With PBE+D3, we obtain for hexagonal Fe$_2$BP$_3$O$_{12}$ [P6$_3$/m, no. 176] (remark: D3 may have made this false) a lattice parameter a of 8.064 angstrom and a c lattice constant of 7.479 angstrom. In the lab, it shows a = 8.031, c = 7.409 Å (293 K, diffraction).